La₂IrO₅ (space group I4/m, no. 87), (100) in-plane biaxial strain of -1.6%
functional: GGA-PBEsol
N(E) within ~0.4 eV of E_F: 0.550 states/eV per atom
energy relative to the unstrained structure: 5.925 meV/atom
average of the two in-plane principal stresses (tension taken as positive): -4.117 GPa

SnGe (space group Pmma)
functional: r²SCAN
unit cell dimension a: 4.312 angstrom
unit cell dimension b: 4.337 angstrom
unit-cell edge length c: 6.171 angstrom
D_calc: 5.506 g/cm^3
mean distance to the closest neighbouring atom: 2.599 angstrom

Li₃BiO₄ (space group I4̄3m, no. 217), fixed Li₃NbO₄ cell
functional: DD-RSH-CAM
calculated energy band gap: 4.38 eV

Ag₂NiGeSe₄ (space group I4̄, no. 82), FM state
functional: HISS
remark: doubtful
calculated energy band gap: 1.54 eV

Nb₂PtAl₃ (space group P6₃/mmc, no. 194)
functional: SevenNet-l3i5 (machine-learned potential)
formation energy per atom: -0.67 eV per atom

C10H8I2N2Pt (space group C2/c), at 1.5 GPa
functional: HSE06+D3
remark: doubtful
hole conductivity effective mass (directional harmonic mean): 2.385 m0

alpha-cristobalite GeO₂ (space group P4₁2₁2, no. 92), [100], [001] shear strain component = +1.2%
functional: HSE
calculated energy band gap: 5.55 eV
observed: unstrained GeO2 (rutile, P42/mnm): band gap = 4.6 eV

Ir₃RuO₈ (space group Immm, no. 71), +3% strain applied along the [100] axis
functional: PBEsol+DMFT
calculated energy band gap: 0.00 eV

MnAl2Pb (space group P63/mmc)
functional: r²SCAN
remark: doubtful
average volume per atom: 19.7 Å³ per atom

Ag₂Cu₂O₃ (space group I4₁/amd, no. 141), at p = 9 GPa
functional: GGA-PBEsol
spin polarisation in the vicinity of the Fermi level: 5.17 %

Y₂C₃ (space group I4̄3d, no. 220), at p = 8 GPa
functional: r²SCAN
calculated energy band gap: 0.00 eV
observed: Y2C3 (I-43d) at ambient pressure: band gap = 0 eV (a metal, no gap)

antifluorite Mg₂Ge, (111) in-plane biaxial strain of -1%
functional: SevenNet-l3i5+D3(BJ) (machine-learned potential)
energy relative to the unstrained structure: 1.281 meV/atom
average of the two in-plane principal stresses (tension taken as positive): -0.993 GPa

vacancy-ordered double perovskite Rb2SeBr6 (space group Fm-3m)
functional: mTASK
hole conductivity effective mass (directional harmonic mean): 2.311 m0

RbAgC₂ (space group P4/mmm, no. 123)
functional: RPA@r²SCAN
formation energy per atom: 0.30 eV per atom

Sc₂MnTiO₆ (space group R3, no. 146)
functional: r²SCAN+rVV10
highest spin magnetic moment among all atomic sites: 4.441 μ_B

Pt₅CuP (space group P4/mmm, no. 123), fixed Pt₅AgP cell
functional: GGA-PBEsol
B_0: 198 GPa

Ce₄CuIn₃ (space group P4/mmm, no. 123)
functional: GGA-PBEsol
average volume per atom: 23.3 Å³ per atom

U₂Ni₃Al (space group P6₃/mmc, no. 194), +1.6% strain applied along the [112̄0] axis
functional: GGA-PBEsol
magnetization M: 0.37 μB/atom

IrCo6Ti5 (space group Cmmm)
functional: r²SCAN
D_calc: 8.594 g/cm^3
mean distance to the closest neighbouring atom: 2.474 angstrom
unit cell dimension a: 4.009 angstrom
unit cell dimension b: 12.03 angstrom
unit-cell edge length c: 6.295 angstrom
avg. NN distance at the Ti site (12 neighbors): 2.647 angstrom

Cr₄NbGa₃ (space group I4/mmm, no. 139)
functional: r²SCAN
N(E) within ~0.2 eV of E_F: 0.296 states/eV per atom
spin polarisation in the vicinity of the Fermi level: -49.81 %
highest spin magnetic moment among all atomic sites: 2.745 μ_B

AgHgSI (space group Pmma, no. 51), (001) in-plane biaxial strain of +0.8%
functional: SCAN
electron effective mass m*: 0.28 m0

C4H10N12O8 (space group C2/c), at 6 GPa
functional: GW (G0W0 from r²SCAN)
calculated smallest direct gap: 5.958 eV

Al₄NBi₃ (space group Amm2, no. 38), at p = 4 GPa
functional: r²SCAN
average volume per atom: 20.8 Å³ per atom

Ga₂BPAs₂ (space group Imm2, no. 44)
functional: GGA-PBEsol
remark: doubtful: the gap is so narrow that the bands may be inverted
electron effective mass m*: 0.32 m0

NaBaAgHfS₄ (space group P4̄2c, no. 112)
functional: MS1
formation energy per atom: -1.43 eV per atom

Pb₄SSe₂Te (space group I4̄m2, no. 119)
functional: PET-MAD-S 1.6 (machine-learned potential)
average volume per atom: 30.4 Å³ per atom

NbC (space group P-6m2)
functional: r²SCAN
B_0: 279 GPa
observed: NbC (Fm-3m): bulk modulus = 296 GPa

VCuTe2 (space group P21/m), spins parallel
functional: r²SCAN
average volume per atom: 23.0 Å³ per atom

Ta₂Ag₂C (space group R3̄m, no. 166)
functional: GGA-PBEsol
B_0: 169 GPa

C₁₀H₈N₂Te₂ (space group P2₁/c, no. 14)
functional: rVV10
D_calc: 2.522 g/cm^3
mean distance to the closest neighbouring atom: 1.277 angstrom
unit cell dimension a: 6.205 angstrom
unit cell dimension b: 6.826 angstrom
unit-cell edge length c: 14.21 angstrom
conventional-cell β: 115.9 deg

Ca₂LaPt₂PdGe₃ (space group Amm2, no. 38)
functional: PET-OMat-S (machine-learned potential)
lowest Γ-point phonon frequency excluding acoustic modes (imaginary reported as negative): 56.09 cm⁻¹

MnFe3 (space group Pmma), +3% uniaxial strain along [100]
functional: PBEsol+DMFT
calculated energy band gap: 0.00 eV